Calculated properties

Within r²SCAN, YCoGe2 in Cmcm is found to have a net magnetic moment of 0.0 μB/atom.

K2HfReO6 in Fm-3m was studied in vdW-DF-cx, where its formation energy equals -2.4 eV/atom.

BaZr2Ti4O13 in C2/m was studied in r2SCANh (remark: without LO-TO splitting), where its highest zone-center phonon frequency equals 979 cm-1.

Ce4PdGa12 in Im-3m was studied in r²SCAN, where its largest atomic moment equals 0.73 μB, its magnetisation equals 0.00 T, its size of the spin polarisation at Fermi level equals 0.00 % and its lead of parallel spins over the best other order equals -18 meV per magnetic atom.

Within r2SCAN, from the Fermi surface, Sn3As2 in R-3m is found to have a mean plasma frequency in r2SCAN of 5.07 eV.

GeTe3 in P4/mmm was studied in r2SCAN+rVV10, where its spin polarisation of the current, negative for the minority spin equals 0.00 %, its root-mean-square Fermi velocity equals 15.89 10⁵ m/s, its lowest plasma frequency of any direction equals 7.96 eV, its resistivity times mean free path equals 12.4 10⁻¹⁶ Ω m², its resistivity times mean free path, along the best axis equals 11.8 10⁻¹⁶ Ω m² and its resistivity times mean free path, along the worst axis equals 12.8 10⁻¹⁶ Ω m².

Within HSE, SnGeSe2 in P21/c is found to have a calculated band gap of 1.3 eV.

Within r²SCAN, MgVRu2 in Fm-3m is found to have a volume of 14 Å³/atom.

Within r²SCAN, Sc8ZrN6 in R-3 is found to have a density of 4.16 g/cm³, an energy above competing phases of 30 meV/atom, a cohesive energy of 6.18 eV/atom and a states at Fermi level of 0.33 per eV per atom.

Within r²SCAN, ScNb4MoB12 in P6/mmm is found to have a volume of 9 Å³/atom.

Within HSE06+D3, potassium oxide in P-3m1 is found to have a formation energy of -1.1 eV/atom. In experiments on K2O (Fm-3m), the formation enthalpy is -361.5 kJ/mol (298 K).

Within r²SCAN, Rb12WO6 in R-3 is found to have a shear modulus of 2 GPa and a Young's modulus of 5 GPa.

Within HSE, Rb2Hg7S8 in P-3m1 is found to have a calculated band gap of 1.4 eV.

magnesium thiogallate in R-3m was studied in G0W0 with spin-orbit coupling, where its calculated band gap equals 3.0 eV.

Within r²SCAN, VMn3 in Immm (remark: the magnetic order is undecided) is found to have a net magnetic moment of 0.0 μB/atom.

Within r2SCAN+rVV10, KSrCu2Sb2 in P-3m1 is found to have a net magnetic moment of 0.0 μB/atom.

Within r²SCAN, Re2IrAl2 (110) in I4/mmm is found to have a surface energy of 2.5 J/m2.

CsZnInAs2 in Cccm was studied in HSE06+D3, where its volume equals 27 Å³/atom.

Within r²SCAN, TiNiSi in F-43m is found to have a volume of 14 Å³/atom. In experiments on TiNiSi (Pnma), the volume is 13.19 Å³/atom (diffraction).

Be2In2Si2O7 in Pc was studied in r²SCAN, where its calculated Kane energy of the transition across the least direct gap equals 1.57 eV.

Within LDA against the same mixture relaxed again, Ga2Ge3O9 in Cm (compare: mixture) is found to have an energy in LDA above the mixture of its competing phases of 37 meV per atom.

LaScSi2O4N2 in C2/c was studied in HSE, where its formation energy equals -2.7 eV/atom.

The (11-22) surface of Be7SnTe8 in P3m1 was studied in r2SCAN+rVV10 (remark: perhaps lowered by a distortion), where its surface energy equals 0.6 J/m2.

W2MoO7F2 in C2/m was studied in GGA-PBEsol, where its volume equals 14 Å³/atom.